Calculated properties

AlGaCdSe<sub>3</sub>S (space group No. 1) | r2SCAN+rVV10 shifted to the HSE06 gap | refractive index in the long-wavelength limit 2.41 | clamped-ion dielectric permittivity ε(∞) 5.83 | n(589 nm) 2.55 | birefringence in the long-wavelength limit 0.031 | birefringence value (Δn) at λ = 589 nm 0.033 | Abbe number V<sub>d</sub> 13
InRu<sub>2</sub>Zr<sub>3</sub> (space group No. 123) | r²SCAN | formation enthalpy -0.57 eV per atom
Sc<sub>5</sub>Sb (space group No. 65) | r²SCAN | absorptive part of the interband relative permittivity at 0.5 eV 62 | absorptive part of the interband relative permittivity at 0.75 eV 49 | absorptive part of the interband relative permittivity at 1 eV 34 | absorptive part of the interband relative permittivity at 1.25 eV 20 | absorptive part of the interband relative permittivity at 1.5 eV 15 | absorptive part of the interband relative permittivity at 2 eV 12
InPd<sub>3</sub>Sb<sub>8</sub> (space group No. 148) | r2SCAN+rVV10 | C<sub>11</sub> 125 GPa | C<sub>12</sub> 62.9 GPa | C<sub>13</sub> 65.2 GPa | C<sub>33</sub> 129 GPa | C<sub>44</sub> 37.5 GPa | C<sub>14</sub> 11.6 GPa
copper indium disulfide (space group No. 62) | r²SCAN | calculated energy gap 0.69 eV [experimental value: CuInS2 (I-42d): band gap 1.5 eV (optical absorption and thermoreflectance)]
Pt<sub>3</sub>Sr<sub>3</sub>Si (space group No. 12) | r²SCAN | formation enthalpy -0.93 eV per atom
CaPdSi (space group Pnma) | r²SCAN | average Bader volume of Ca 13.1 Å^3 | average Bader volume of Pd 23.6 Å^3 | average Bader volume of Si 20.1 Å^3
tetragonal Mn1 Nb6 W1 (space group I4/mmm) | r²SCAN | N_4d(E<sub>F</sub>) of Nb in states/(eV·Nb atom) 0.83 | N_5d(E<sub>F</sub>) of W in states/(eV·W atom) 0.62 | N_3d(E<sub>F</sub>) of Mn in states/(eV·Mn atom) 1.10
NpIn<sub>2</sub>CsI<sub>6</sub> (space group No. 146) | r2SCAN+U | Np 5f orbital occupancy per atom 4.2 | normalized first moment of the occupied Np 5f projected density of states about the VBM -1.09 eV | I 5p orbital occupancy per atom 5.3 | normalized first moment of the occupied I 5p projected density of states about the VBM -2.22 eV
KLiFeCl4 (space group P21) | r2SCAN+U+rVV10 | nearest-neighbour bond length d(Fe–Cl) 2.38 Å | nearest-neighbour bond length d(Li–Cl) 2.46 Å | nearest-neighbour bond length d(K–Cl) 3.04 Å
Tb<sub>2</sub>NdNa<sub>3</sub>S<sub>6</sub> (space group No. 12) | r²SCAN | conduction-band effective mass 0.55 m_0
AuCo<sub>2</sub>V<sub>2</sub> (space group No. 127) | r²SCAN | absorptive part of the interband relative permittivity at 0.5 eV 70 | absorptive part of the interband relative permittivity at 0.75 eV 49 | absorptive part of the interband relative permittivity at 1 eV 39 | absorptive part of the interband relative permittivity at 1.25 eV 37 | absorptive part of the interband relative permittivity at 1.5 eV 34 | absorptive part of the interband relative permittivity at 2 eV 32
Sn<sub>4</sub>Pt<sub>2</sub>Ba<sub>3</sub> (space group No. 12) | r²SCAN | Sn 5p orbital occupancy per atom 3.2 | tin 5p band centre (filled states only, Fermi level at zero) -2.16 eV
K4PaPu3O12 (space group Im-3m) | r2SCAN+U | hull distance 21 meV per atom | mass density 6.91 g cm⁻³
HfMgB<sub>4</sub> (space group No. 71) | r²SCAN | mean atomic volume 9.8 Å³/atom
RhW<sub>4</sub>V<sub>5</sub> (space group No. 123) | r²SCAN | G 73.1 GPa | modulus of elasticity in tension 200 GPa | Poisson's ratio 0.37 | mass density 12.7 g cm⁻³ | bulk modulus 257 GPa | universal anisotropy index A^U 0.57
orthorhombic Cu1 Fr1 S3 Zr1 (space group Cmcm) | r²SCAN | conduction-band effective mass 0.91 m_0
W3Al2GeSi3 (space group C2) | r²SCAN | density of electronic states at ε<sub>F</sub> 0.40 per eV per atom
C10H10AgF6N4PS (space group P21212) | r2SCAN+rVV10 | N 2p orbital occupancy per atom 3.5 | normalized first moment of the occupied N 2p projected density of states about the VBM -4.52 eV | H 1s orbital occupancy per atom 0.7 | normalized first moment of the occupied H 1s projected density of states about the VBM -6.10 eV | S 3p orbital occupancy per atom 3.9 | normalized first moment of the occupied S 3p projected density of states about the VBM -2.30 eV
Ba4HfS6 (space group R-3c) | HSE | calculated energy gap 3.01 eV
Pu<sub>4</sub>CdO<sub>12</sub> (space group No. 12) | r2SCAN+U | O 2p orbital occupancy per atom 4.5 | normalized first moment of the occupied O 2p projected density of states about the VBM -3.26 eV
FeAuO4 (space group I41md) | r2SCAN+U | G 79.4 GPa | modulus of elasticity in tension 211 GPa | Poisson's ratio 0.33 | mass density 8.05 g cm⁻³ | bulk modulus 202 GPa | universal anisotropy index A^U 2.9
Pd5Cu2Au4 (space group C2/m) | r²SCAN | worst-axis ρ<sub>0λ</sub> 19.0 ×10⁻¹⁶ Ω m²
Ac2PuTe3 (space group Immm) | r2SCAN+rVV10 | DOS at the Fermi level (SOC included) 0.73 per eV per atom
ZnPd<sub>3</sub>Hf<sub>2</sub> (space group No. 99) | r²SCAN | Zn-site V<sub>zz</sub> -2.09 ×10²¹ V/m² | (V<sub>xx</sub> − V<sub>yy</sub>)/V<sub>zz</sub> at the Zn site 0.00 | absolute value of eQV_zz/h at the zinc nucleus 6.16 MHz | Zn NQR frequency ν<sub>NQR</sub> (highest line) 1.85 MHz
Ca<sub>2</sub>CoC<sub>2</sub>N<sub>2</sub> (space group No. 72) | r2SCAN + spin-orbit coupling | m<sub>orb</sub>(Co) for M ∥ c 0.005 Bohr magnetons | Co orbital moment for magnetization along the b axis 0.002 Bohr magnetons
YMg3Pt12 (space group P4/mmm) | r²SCAN | N_4d(E<sub>F</sub>) of Y in states/(eV·Y atom) 0.42 | N_5d(E<sub>F</sub>) of Pt in states/(eV·Pt atom) 0.90
Ta4AuAlC2 (space group P-6m2) | r²SCAN | worst-axis ρ<sub>0λ</sub> 56.0 ×10⁻¹⁶ Ω m²
PdAuSi (space group F-43m) | r²SCAN | mean atomic volume 16.5 Å³/atom
Al<sub>6</sub>Ru<sub>5</sub>Ni (space group No. 71) | r²SCAN | L* value 69 | a* coordinate in CIELAB color space 1 | b* value -1 | colour coordinate C* (CIELAB) 2
Na2Mn2(C2O4)3·2H2O (space group P21/c) | HSE | largest sphere-integrated Mn moment magnitude 4.26 Bohr magnetons
FeNi<sub>3</sub>Te<sub>4</sub> (space group No. 215) | r²SCAN | calculated fundamental gap including spin–orbit effects 0.00 eV